DFT-HSE06 predicts that B-tantala (under biaxial strain of +1% in the (100) plane) has a theoretical smallest direct gap of 4.825 eV, an energy relative to the unstrained structure of 1.877 meV/atom and a mean in-plane stress σ∥ (positive = tensile) of 2.818 GPa. When unstrained Ta2O5 (Amm2) is measured, the band gap is 4.0 eV (powder, diffuse reflectance).
HSE06+D3(BJ) gives CuOBr [Pna2₁] an average volume per atom of 19 Å3/atom.